Simulation summary

When Pt4GeSn (P-6m2) is calculated with DFT-PBE, the computed band-gap energy is 0.00 eV.

We ran revTPSS on HfSSe (#160) (on the lattice of MoSSe) and found that its DOS near E_F (about ±0.2 eV) is 0.603 states/eV per atom and its mean Fermi speed is 3.226 10⁵ m/s.

When PtNi3Ge4 (Pmc21) (+3% uniaxial strain along [100]) is calculated with SevenNet-0 (machine-learned potential), the mean atomic volume is 14.4 Å3/atom.

When MgSn5O6 (P4mm) is calculated with AM05 (remark: doubtful: it includes the strain energy of another functional's geometry), the enthalpy of formation is -1.41 eV/atom.

We ran DFT-PBE on InGaO3 (#155) (+1.2% biaxial strain in the (0001) plane) (remark: doubtful) and found that its directionally averaged hole effective mass (harmonic mean) is 2.506 m0.

We ran DFT-PBE on KBiHf2O6 (#25) (-1.5% uniaxial strain along [010]) and found that its mean atomic volume is 14.3 Å3/atom.

We ran DFT-PBE on Cd2SnGeO6 (R3) (-1% biaxial strain in the (0001) plane) and found that its mean atomic volume is 11.8 Å3/atom.

We ran DFT-PBE on LuAuSn (#216) (at 1 GPa) and found that its mean atomic volume is 24.3 Å3/atom. In experiments on LuAuSn (F-43m) at ambient pressure, the volume is 23.58 Å³/atom (diffraction).

We ran DFT-PBEsol on beryllium (#194) and found that its calculated density is 1.905 g/cm^3, its average distance from each atom to its closest neighbor is 2.208 Å, its cell parameter a is 2.255 Å, its unit cell dimension c is 3.567 Å and its ⟨d_NN⟩ (Be site, 12-fold coordination) is 2.232 Å. When it is measured, the density is 1.83 g/cm³ (fiber) and a = 2.28, c = 3.57 Å (hexagonal close packing).

When an atomically thin sheet of CrNbSe4 (+1.2% biaxial strain in its plane) is calculated with revPBE, the net magnetization is 0.50 μ_B/atom.

When Pb5STe4 (#139) is calculated with DFT-r2SCAN, the directionally averaged hole effective mass (harmonic mean) is 0.143 m0.

When YSc2As3 (#123) is calculated with DFT-PBEsol (remark: doubtful: it includes the strain energy of another functional's geometry), the enthalpy of formation is -1.43 eV/atom.